DFT results

F6 Mn1 Pd2 (space group No. 136) by r2SCAN (remark: the magnetic order is undecided) => largest local moment 4.00 μB, volume magnetization μ_0M 0.10 T, FM stabilisation energy against the most favourable competing order -132 meV per magnetic atom
NiTiWO6 (space group P312) by r2SCAN+U => largest local moment 1.74 μB, volume magnetization μ_0M 0.00 T, FM stabilisation energy against the most favourable competing order -4 meV per magnetic atom
Co4 O5 Zn1 (space group No. 119) by HSE06 => largest local moment 2.47 μB, volume magnetization μ_0M 0.00 T, FM stabilisation energy against the most favourable competing order -77 meV per magnetic atom
Re2FeB2 (space group Immm) by r2SCAN => largest local moment 1.62 μB, volume magnetization μ_0M 0.35 T, absolute spin polarisation at the Fermi level 19 %, FM stabilisation energy against the most favourable competing order 17 meV per magnetic atom
LaMn2Al2B (space group P4/mmm) by PBE => largest local moment 1.35 μB, volume magnetization μ_0M 0.00 T, absolute spin polarisation at the Fermi level 0.0 %, FM stabilisation energy against the most favourable competing order -1 meV per magnetic atom
Co1 Mn1 Nd2 O6 (space group No. 11) by r2SCAN+U (remark: 4f moments left out) => largest local moment 2.92 μB, volume magnetization μ_0M 0.60 T, absolute spin polarisation at the Fermi level 100 %, FM stabilisation energy against the most favourable competing order 8 meV per magnetic atom
O12 Sr3 V4 (space group No. 123) by r2SCAN (remark: the magnetic order is undecided) => largest local moment 0.50 μB, volume magnetization μ_0M 0.08 T, absolute spin polarisation at the Fermi level 80 %, FM stabilisation energy against the most favourable competing order 5 meV per magnetic atom
Ba1 Fe1 O3 (space group No. 15) by r2SCAN+U => largest local moment 1.81 μB, volume magnetization μ_0M 0.00 T, FM stabilisation energy against the most favourable competing order -55 meV per magnetic atom [measured: Ba1 Fe1 O3 (cubic perovskite, Pm-3m): saturation moment per atom = 0.7 μB (powder, in a saturating field, magnetisation)]
VRhP (space group Pnma) by PBE => largest local moment 0.79 μB, volume magnetization μ_0M 0.00 T, absolute spin polarisation at the Fermi level 0.0 %, FM stabilisation energy against the most favourable competing order -4 meV per magnetic atom
Sr2CrReO6 (space group I4/m) by r2SCAN+rVV10 => largest local moment 2.18 μB, volume magnetization μ_0M 0.10 T, absolute spin polarisation at the Fermi level 100 % [measured: saturation moment per atom = 0.086 μB (double perovskite, 4.2 K, at 5 T, 76.7% B-site order)]
As3 Mn2 Ni1 (space group No. 167) by r2SCAN => largest local moment 3.53 μB, volume magnetization μ_0M 0.83 T, absolute spin polarisation at the Fermi level 0.0 %, FM stabilisation energy against the most favourable competing order 10 meV per magnetic atom
Cr1 S2 Tl1 (space group No. 166) by r2SCAN (remark: the magnetic order is undecided) => largest local moment 2.83 μB, volume magnetization μ_0M 0.42 T, FM stabilisation energy against the most favourable competing order 2 meV per magnetic atom [measured: Cr1 S2 Tl1 (phase not stated): saturation moment per atom = 0.497 μB (powder, 3 K)]
Rb3NiO3 (space group C2/m) by r2SCAN => largest local moment 1.79 μB, volume magnetization μ_0M 0.00 T, FM stabilisation energy against the most favourable competing order -2 meV per magnetic atom
CuCr2Se3Cl (space group Ima2) by r2SCAN => largest local moment 2.99 μB, volume magnetization μ_0M 0.49 T, FM stabilisation energy against the most favourable competing order 10 meV per magnetic atom [measured: CuCr2Se3Cl (spinel, Fd-3m): saturation moment per atom = 0.629 μB]
Cr1 Cs1 I3 (space group No. 58) by r2SCAN+rVV10 => largest local moment 3.66 μB, volume magnetization μ_0M 0.00 T, FM stabilisation energy against the most favourable competing order -2 meV per magnetic atom [measured: Cr1 Cs1 I3 (β, Pbcn): ordered moment = 3.16 μB (for Cr, 1.2 K, neutron diffraction)]
K1 Ni1 O4 V1 (space group No. 33) by r2SCAN => largest local moment 1.57 μB, volume magnetization μ_0M 0.00 T, FM stabilisation energy against the most favourable competing order -20 meV per magnetic atom
As1 Mn5 Te4 (space group No. 166) by r2SCAN => largest local moment 4.32 μB, volume magnetization μ_0M 0.21 T, absolute spin polarisation at the Fermi level 81 %, FM stabilisation energy against the most favourable competing order -91 meV per magnetic atom
Co2 Na1 O4 (space group No. 12) by r2SCAN (remark: the magnetic order is undecided) => largest local moment 0.39 μB, volume magnetization μ_0M 0.00 T, absolute spin polarisation at the Fermi level 0.0 %, FM stabilisation energy against the most favourable competing order -1 meV per magnetic atom [measured: Na0.5CoO2 (alloy, Pmmn): ordered moment = 0.34 μB (for Co, Co1 site (larger moment), low temperature, neutron diffraction)]
Li3 Mn1 Ni2 O6 (space group No. 12) by r2SCAN => largest local moment 2.51 μB, volume magnetization μ_0M 0.00 T, absolute spin polarisation at the Fermi level 0.0 %, FM stabilisation energy against the most favourable competing order -10 meV per magnetic atom
α-VO(SO4) by r2SCAN+rVV10 (remark: the magnetic order is undecided) => largest local moment 0.71 μB, volume magnetization μ_0M 0.15 T, FM stabilisation energy against the most favourable competing order 0.0 meV per magnetic atom
Cr2 H5 Rb1 S1 (space group No. 38) by r2SCAN => largest local moment 2.03 μB, volume magnetization μ_0M 0.00 T, FM stabilisation energy against the most favourable competing order -250.6 meV per magnetic atom
As4 K2 Mn3 Sn1 (space group No. 8) by r2SCAN+rVV10 => largest local moment 3.97 μB, volume magnetization μ_0M 0.00 T, FM stabilisation energy against the most favourable competing order -350 meV per magnetic atom
Li2CrMn3As3 (space group C2/c) by r2SCAN => largest local moment 3.99 μB, volume magnetization μ_0M 0.00 T
BiCu3Ir4O12 (space group Im-3) by r2SCAN (remark: the magnetic order is undecided) => largest local moment 0.59 μB, volume magnetization μ_0M 0.32 T, absolute spin polarisation at the Fermi level 42 %, FM stabilisation energy against the most favourable competing order 3 meV per magnetic atom